Calculated properties

Ga2LaZn (space group #123) by DFT-PBEsol => volume 21.1 Å3/atom
Mg4PbSeTe4 (space group #139) by DFT-HSE06 => volume 26.8 Å3/atom
CeCuOS (space group #129) by DFT-HSE06 => volume 16.6 Å3/atom; vs lab value: volume 16.06 Å³/atom (diffraction)
TiRuAl2 (space group F-43m), at 8 GPa by B1WC => volume 13.4 Å3/atom